Calculated properties

monoclinic VPO5 in C2/c, #15 | r2SCAN meta-GGA | volume: 11.0 Å³/atom; vs lab value: VPO5 (Pnma): volume 11.87 Å³/atom (diffraction)